formula & space group & case & measured & functional & theoretical bandgap energy [eV] \\
\hline
AlCo₄Fe₂Ge & P4/nmm, tetragonal & - & - & PBEsol & 0.00 \\
Mo₂C (dimolybdenum carbide) & Pbcn, orthorhombic & +1.5% biaxial strain in (100), no Poisson relaxation & unstrained Mo2C (Pbcn): band gap 0 eV (a metal, no gap) & HISS & 0.00 \\
I₄SrV & P2/m, monoclinic & - & - & HSE06+D3(BJ) & 3.61 \\
Cr₂Ir & Cmcm, orthorhombic & +3% biaxial strain in (001), no Poisson relaxation & - & r2SCAN & 0.00 \\